Calculated properties

ScAlN₂ (R3m) by DFT-HSE06 → calculated band gap 3.93 eV
Sn₄P₇N (R3) by DFT-HSE06 → calculated band gap 0.00 eV
Mg₆IrRh₂Cu₃ (C2/m), at p = 12 GPa by DFT-r2SCAN → calculated band gap 0.00 eV
4H-zinc monosulfide, ε_[0001] = -0.8%, uniaxial by DFT-HSE06 → calculated band gap 3.47 eV; vs expt.: unstrained ZnS (4H, P63mc): band gap 3.85 eV
WO2 (Fm-3m), -0.5% biaxial strain in the (001) plane by DFT-PBEsol → calculated band gap 0.00 eV
Y₂PdAg (P4/mmm), +1% biaxial strain parallel to (110) by DFT-r2SCAN → calculated band gap 0.00 eV
CaIn₂Se₄ (I422) by DFT-r2SCAN → calculated band gap 2.05 eV
SrCaLa₂Pt (P4/mmm) by optB86b-vdW → calculated band gap 0.00 eV
beta-HfMo2O8 (C2/c), +3% uniaxial strain along [100] by DFT-HSE06 → calculated band gap 4.44 eV
HfPtSSe₃ (P3m1) by HSE06+D3 → calculated band gap 0.89 eV
trizirconium tetranitride (R-3m), +0.8% biaxial strain parallel to (0001) by DFT-HSE06 → calculated band gap 1.97 eV; vs expt.: unstrained Zr3N4 (cubic Th3P4 type, I-43d): band gap 1.6 eV (direct; spectroscopy combined with theory, soft X-ray spectroscopy)
VB2 (R-3m) by DFT-HSE06 → calculated band gap 0.00 eV; vs expt.: VB2 (P6/mmm): band gap 0 eV (a metal, no gap)